Crystal & Symmetry & Case & Method & Remark & Mean atomic volume [Å3/atom] & measured \\
\hline
In2AsSb & P-4m2 & at 3 GPa & MACE-MPA-0 (machine-learned potential) & - & 31.1 & - \\
InCu7O4 & C2/m, monoclinic & +1.2% biaxial strain in the (001) plane & optB88-vdW & - & 14.7 & - \\
LaPb3 & Pm-3m, cubic & - & r2SCAN & - & 30.2 & volume 29.52 Å³/atom (diffraction) \\
barium iron tantalate & Fm-3m, cubic & - & PET-OMat-S (machine-learned potential) & - & 13.8 & - \\
IrAgCuIn & Pmmm & -2.25% biaxial strain in the (001) plane & r2SCAN & - & 15.4 & - \\
CuH2AsO4 & Pna21, orthorhombic & - & PBE & - & 13.0 & - \\
La2FeAlO6 & R-3, rhombohedral & - & PBEsol & doubtful: the run may have ended in a false, metastable or unconverged electronic or spin state & 10.8 & - \\
Cd6Se5Te & R3, rhombohedral & - & Stillinger-Weber (force field) & - & 28.7 & - \\
phosphorus & Cmce, orthorhombic & - & PBE+D3(BJ) & - & 17.6 & volume 19.03 Å³/atom (293 K, diffraction) \\
C15 KBi2 & - & - & PBE & - & 37.1 & - \\
Ga2AlAs2Sb & Imm2, orthorhombic & - & PET-MAD-S 1.6 (machine-learned potential) & - & 24.9 & - \\
Fe5Co3 & C2/m, monoclinic & +1.2% biaxial strain in the (001) plane & MEAM (force field) & - & 11.7 & - \\